First-principles data

* Al8NP7 (P-4m2, tetragonal), neutral O_i center, 64-site supercell: GW (G0W0 from r²SCAN) computed maximum bandgap in the neighbourhood of the Fermi energy 1.817 eV, computed ε(lowest unoccupied) − ε(highest occupied) 1.817 eV
* RbAgZnS2 (Cmme, orthorhombic), neutral S_Ag center, 40-site supercell: optB88-vdW computed maximum bandgap in the neighbourhood of the Fermi energy 1.931 eV, computed ε(lowest unoccupied) − ε(highest occupied) 0.000 eV; vs experiment: undoped RbAgZnS2 (alloy, I4/mmm): band gap 2.05 eV (UV-vis diffuse reflectance)
* Li2CaMgCl6 (R3), Ag substituting for Mg, 1 in 4: DSH computed maximum bandgap in the neighbourhood of the Fermi energy 5.126 eV, total spin moment ms of the cell 1 μ_B, maximum local spin moment 0.500 μ_B
* AuSiAs (P1, triclinic), Bi_Si center (site 2 of 2), 1 in every 12 substituted: HSE06 computed maximum bandgap in the neighbourhood of the Fermi energy 0.546 eV, computed ε(lowest unoccupied) − ε(highest occupied) 0.000 eV